Within r2SCAN+rVV10, CoK2S2 in Ibam is found to have a volume of 25.1 A^3/atom.

CdLaK2F8 in Pmmm was studied in r2SCAN, where its volume equals 16.4 A^3/atom.

Within r2SCAN, NdFeSi in P4/nmm is found to have a volume of 19.7 A^3/atom.

UCe2S6 in Immm was studied in r2SCAN, where its volume equals 23.3 A^3/atom.

When Ag2VO3F (P21/c) is measured, the volume is 13.13 Å³/atom (153 K, diffraction). Ag2VO3F in P21/c was studied in r2SCAN, where its volume equals 13.0 A^3/atom.

FeSbTe in P2/m was studied in r2SCAN, where its volume equals 22.1 A^3/atom.

Within r2SCAN, IrRuNiTi in Pmmm is found to have a volume of 13.2 A^3/atom.

AuTi3O in Cmcm was studied in r2SCAN, where its volume equals 14.1 A^3/atom.